DFT results

IrGe in Pnma, axes b < a < c by DFT (r2SCAN) => a-axis lattice constant 5.566 Å, unit-cell edge length b 3.583 Å, unit cell dimension c 6.274 Å; vs measured: a = 5.611, b = 3.49, c = 6.281 Å (diffraction, on the paper's own axes)
gas-phase electron-impact dissociative ionization WF4(OH) + e⁻ → OH⁺ + WF4 + 2e⁻ by r2SCAN-D4//ωB97X-D3(BJ) (remark: not checked against measurements) => thermochemical threshold at 0 K 17.12 eV